Q: What does vdW-DF-C09 give for a 2D sheet of AlVSe2Te2 (Pm, no. 6) (1L) (remark: doubtful)?
A: The vacuum work function is 5.2 eV.

Q: What does PBEsol give for a (001)-oriented surface of cubic Ti2C (d_slab = 6.5 Å)?
A: The vacuum work function is 3.9 eV.

Q: What does AM05 give for a (101)-oriented surface of MoCo (P4/mmm, no. 123) (d_slab = 12.8 Å)?
A: The vacuum work function is 4.7 eV.

Q: What does r2SCAN give for a (010)-oriented surface of HfTaNbC3 (Imm2, no. 44) (d_slab = 6.7 Å)?
A: The vacuum work function is 3.3 eV.

Q: What does PBE give for a 2D sheet of Sn2GeTe5Se (remark: doubtful)?
A: The vacuum work function is 5.1 eV.

Q: What does PBEsol give for a (111)-oriented surface of fluorite-type AuGa2 (d_slab = 10.5 Å)?
A: The vacuum work function is 4.3 eV.

Task: estimate the PBEsol result for a (010)-oriented surface of ordered Zr0.5Ti0.5Si (P2_1/m, no. 11) (d_slab = 3.7 Å).
Answer: vacuum work function 4.1 eV

Task: estimate the PBE+D2 result for the (110) surface of inverse Heusler Mn2CoAl (F-43m) (8.0 Å film) (remark: doubtful).
Answer: vacuum work function 4.8 eV

Task: estimate the PBEsol result for a (001)-oriented surface of rock-salt GeC (d_slab = 8.7 Å).
Answer: vacuum work function 4.5 eV

Q: What does PBE give for a (10-10)-oriented surface of TiTaN2 (P-3m1, no. 164) (d_slab = 5.1 Å)?
A: The vacuum work function is 4.1 eV.

Q: What does PBEsol give for the (11-20) surface of Pb2CGe (R3m) (4.9 Å film)?
A: The vacuum work function is 4.1 eV.

Task: estimate the r2SCAN+D3(BJ) result for a (100)-oriented surface of AlCu (C2/m, no. 12) (d_slab = 3.8 Å).
Answer: vacuum work function 4.4 eV

Q: What does WC give for a (100)-oriented surface of FeCoB2 (Pmn2_1, no. 31) (d_slab = 9.0 Å)?
A: The vacuum work function is 4.9 eV.

Task: estimate the r2SCAN result for a (110)-oriented surface of Nb4V2C3 (C2/m, no. 12) (d_slab = 6.0 Å).
Answer: vacuum work function 3.1 eV

Q: What does r2SCAN give for a (110)-oriented surface of CaAu2Cd (Fm-3m, no. 225) (d_slab = 9.7 Å)?
A: The vacuum work function is 3.4 eV.

Task: estimate the r2SCAN result for the (101) surface of BaMn2P2 (I4/mmm) (10.8 Å film) (remark: doubtful).
Answer: vacuum work function 3.8 eV

Task: estimate the PBEsol result for a (001)-cut slab of PtNi2 (thickness ≈ 12 Å, indexed as {110} in the underlying cubic cell).
Answer: vacuum work function 4.7 eV

Task: estimate the PW91 result for a (001)-oriented surface of TiGeSi (C2/c, no. 15) (d_slab = 4.4 Å).
Answer: vacuum work function 3.6 eV

Q: What does PBE give for a (11-20)-oriented surface of Ru3Cu (P-6m2, no. 187) (d_slab = 4.1 Å)?
A: The vacuum work function is 4.4 eV.

Q: What does r2SCAN give for the (100) surface of GaSb (I-4m2) (8.3 Å film)?
A: The vacuum work function is 4.6 eV.
As measured, GaSb (F-43m) has a work function of 4 eV (single crystal, (100) face, p-type).

Q: What does PBEsol give for a (001)-oriented surface of Fe2CoPt (Cmcm, no. 63) (d_slab = 8.1 Å)?
A: The vacuum work function is 4.9 eV.

Q: What does PBEsol give for a (001)-oriented surface of rock-salt TiN (d_slab = 18.9 Å)?
A: The vacuum work function is 3.0 eV.
When TiN (Fm-3m) is measured, the work function is 4.6 eV.

Q: What does revPBE give for a (010) film of FeSb2 (about 10 Å thick, with Sn for the outermost Sb)?
A: The vacuum work function is 3.8 eV.

Task: estimate the PBEsol result for a (10-10)-oriented surface of NiAs-type NiTe (d_slab = 6.9 Å).
Answer: vacuum work function 4.6 eV

Q: What does PBEsol give for the (11-20) surface of ZrTiN2 (R-3m) (6.2 Å film)?
A: The vacuum work function is 3.0 eV.

Task: estimate the PBEsol result for a (110)-oriented surface of CsCl-type TiRu (d_slab = 8.6 Å).
Answer: vacuum work function 4.7 eV

Task: estimate the PBE result for the (010) surface of CrTiZrN3 (Imm2) (4.4 Å film).
Answer: vacuum work function 3.2 eV

Q: What does r2SCAN give for the (100) surface of TiTaSi4 (C2/m) (6.8 Å film)?
A: The vacuum work function is 4.4 eV.

Q: What does PBE give for the (111) surface of PdSe2 (Pa-3) (3.6 Å film)?
A: The vacuum work function is 5.1 eV.
In the lab, PdSe2 (puckered pentagonal layered, Pbca) shows a work function of 4.88 eV (film, 20 layers, Kelvin probe force microscopy).

Task: estimate the PBEsol result for a (100)-oriented surface of VO2(R) (d_slab = 4.6 Å).
Answer: vacuum work function 5.5 eV
Experiment gives VO2 (P21/c) a work function of 4.81 eV.

Task: estimate the PBEsol result for a (10-10)-oriented surface of hexagonal close-packed Y (d_slab = 9.3 Å).
Answer: vacuum work function 3.4 eV
As measured, Y (P63/mmc) has a work function of 3.1 eV (photoelectric measurement).

Q: What does PBEsol give for Al substituting for Ge (site 2 of 2) in a sheet of GeAsSe (1 in 8)?
A: The vacuum work function is 5.6 eV.